DFT results

Hf2N2Se (#164) / LC-ωPBE / calculated smallest direct gap: 7.480 eV
ZnAl2SnO6 (P-3m1) / rev-vdW-DF2 / elastic constant C44: 43.41 GPa / Poisson's ratio (Hill average): 0.246
ordered Ge0.125Si0.875 (#121) / DFT (PBEsol) / volume: 20.3 Å³ per atom
GaAl4N2As3 (#119) / HSE06 hybrid DFT / volume: 16.8 Å³ per atom
half-Heusler ZrIrSb, -3.6% biaxial strain in the (001) plane / r2SCAN meta-GGA / volume: 20.3 Å³ per atom
MgMoO4 (#15) / r²SCAN+rVV10 / electron effective mass: 2.54 electron masses
B6C (#166) / r2SCAN meta-GGA / volume: 7.7 Å³ per atom; vs measured: B6C (Cmcm): volume 8.21 Å³/atom (diffraction)
chalcostibite CuSbS2 (#62) / r2SCAN meta-GGA / lowest optical phonon at the zone centre (negative if imaginary): 35.18 cm⁻¹ / mean lattice thermal conductivity at 300 K: 3.156 W/(m K) / mean lattice thermal conductivity at 300 K with a single isotope of each element: 3.165 W/(m K); vs measured: thermal conductivity 1.5 W/(m K) (300 K)